DFT results

monoclinic LiAl5Sb4Te2 (space group Cm) was studied in r2SCAN+rVV10, where its compression modulus equals 47 GPa.
Within DFT-r2SCAN, alpha-bismuth tetratitanate is found to have a compression modulus of 125 GPa.
tetragonal KTaN2 (space group I-42d) was studied in DFT-r2SCAN, where its compression modulus equals 60 GPa.
kesterite Cu2BeSnSe4 was studied in r2SCAN+rVV10, where its compression modulus equals 71 GPa.
orthorhombic TiNbAl2 (space group Cmmm) was studied in DFT-r2SCAN, where its compression modulus equals 138 GPa.
TaNiAl (space group Cmcm) was studied in DFT-r2SCAN, where its compression modulus equals 202 GPa.
Within r2SCAN+rVV10, tetragonal NbIn (space group P4/nmm) is found to have a compression modulus of 125 GPa.
Within DFT-PBEsol, C49-titanium disilicide is found to have a compression modulus of 142 GPa. When TiSi2 (Fddd) is measured, the bulk modulus is 148.9 GPa (single crystal, Hill average of Nakamura's measured elastic constants).
orthorhombic Sc4As3Te (space group Cmmm) was studied in DFT-r2SCAN, where its compression modulus equals 86 GPa.
Pt3In5 (space group I4/mmm) was studied in DFT-r2SCAN, where its compression modulus equals 116 GPa.
Within r2SCAN+rVV10, monoclinic Ca2BeGeSiO7 (space group P2_1) is found to have a compression modulus of 114 GPa.
hexagonal Hf2GeB2 (space group P6_3/mmc) was studied in DFT-r2SCAN, where its compression modulus equals 182 GPa.
Within r2SCAN+U, tetragonal PbVO4 (space group I4_1/a) is found to have a compression modulus of 108 GPa.
zinc-blende mercury selenide was studied in r2SCAN+rVV10, where its compression modulus equals 53 GPa. In experiments on it, the bulk modulus is 50 GPa (zincblende).
orthorhombic In2GaN3 (space group Pna2_1) was studied in DFT-r2SCAN, where its compression modulus equals 156 GPa.
Within DFT-r2SCAN, monoclinic Zr2WC3 (space group C2/m) is found to have a compression modulus of 277 GPa.